1. CdGa4O7 (C2/c, #15), Ni at the Ga position (Ni_Ga) (site 2 of 2), sublattice concentration 1/8: r2SCAN+rVV10 total spin magnetic moment of the cell 3 μ_B, maximum atom-resolved spin moment 1.959 μ_B
2. Zr2PtGe (P21/m): r2SCAN+SOC computed E_g 0.0 eV
3. VRh (Cmmm, #65): PET-OMat-S (machine-learned potential) volume 14 Å³ per atom; vs lab value: VRh (P4/mmm): volume = 13.58 Å³/atom (diffraction)
4. Cu4Sn3Bi (Pmm2, #25): SevenNet-l3i5 (machine-learned potential) Voigt–Reuss–Hill shear modulus 19.45 GPa, E_Hill 53.65 GPa, VRH Poisson's ratio 0.379